Calculated properties

- Sn₂Y₂Ba₂O (I4/mmm): rMS-RPBEl formation energy per atom -1.4 eV per atom
- IrCu7 (P4/mmm), +1.8% shear strain between [100] and [001]: r2SCAN average nearest-neighbour interatomic distance 2.517 Å, minimum first-shell distance around Ir 2.572 Å, maximum distance from Ir to its first-shell neighbors 2.613 Å
- ZnCaGe (P6₃/mmc): optB88-vdW formation energy per atom -0.6 eV per atom
- Sn₂Os (I4/mcm), +3% uniaxial strain along [100], other dimensions held: PBEsol electronic density of states near the Fermi level (within about 0.2 eV) 0.856 states/eV per atom, E_strained − E_unstrained 13.06 meV/atom, uniaxial stress (tension positive) 6.823 GPa
- PtPd2In (P4/mmm): rMS-RPBEl electronic density of states near the Fermi level (within about 0.2 eV) 0.803 states/eV per atom, average Fermi velocity 3.650 10⁵ m/s
- Sr₄SiGeO₈ (Cmmm): LAK (remark: doubtful: it includes the strain energy of another functional's geometry) formation energy per atom -2.9 eV per atom
- Hf2TeSeH2Br2 (Pm): HSE06+D3 strong-absorption onset (α = 10 μm⁻¹) 2.775 eV, reflectance (589 nm) 24.34 %, real part of the complex refractive index at 589 nm 2.947, optical constant k at λ = 589 nm 0.000, real part of the complex refractive index at 193 nm 2.344, optical constant k at λ = 193 nm 1.827
- CoLiF₄ (Cmmm): PBEsol (remark: not the ground state) average volume per atom 11 Å³/atom [measured: CoLiF4 (P21/c): volume 10.61 Å³/atom (diffraction)]
- TiHf₃S₈ (R3̄m): r2SCAN+D3(BJ) directional harmonic mean hole mass ⟨1/mh*⟩⁻¹ 0.722 m₀
- Cu₄NiCo₂ (P1): EAM (force field) bulk modulus B0 131 GPa
- Pt₃Ge (P6₃/mmc): MS-PBEl electronic density of states near the Fermi level (within about 0.2 eV) 0.737 states/eV per atom
- CuPt₅Co₄ (P4/mmm), +1% biaxial strain in the (001) plane: LDA magnetic moment per atom 0.9 μ_B/atom
- PtNiNb₅Ti (Pmm2): PBEsol electronic density of states near the Fermi level (within about 0.2 eV) 0.816 states/eV per atom
- TaMoCo4 (P-3m1): EAM (force field) bulk modulus B0 182 GPa
- Ga₂Au₂Sr (P4/nmm): PBEsol formation energy per atom -0.6 eV per atom
- Cr₂NiScO₆ (R3), -3.6% uniaxial strain along [11-20], other dimensions held: PBEsol magnetic moment per atom 0.3 μ_B/atom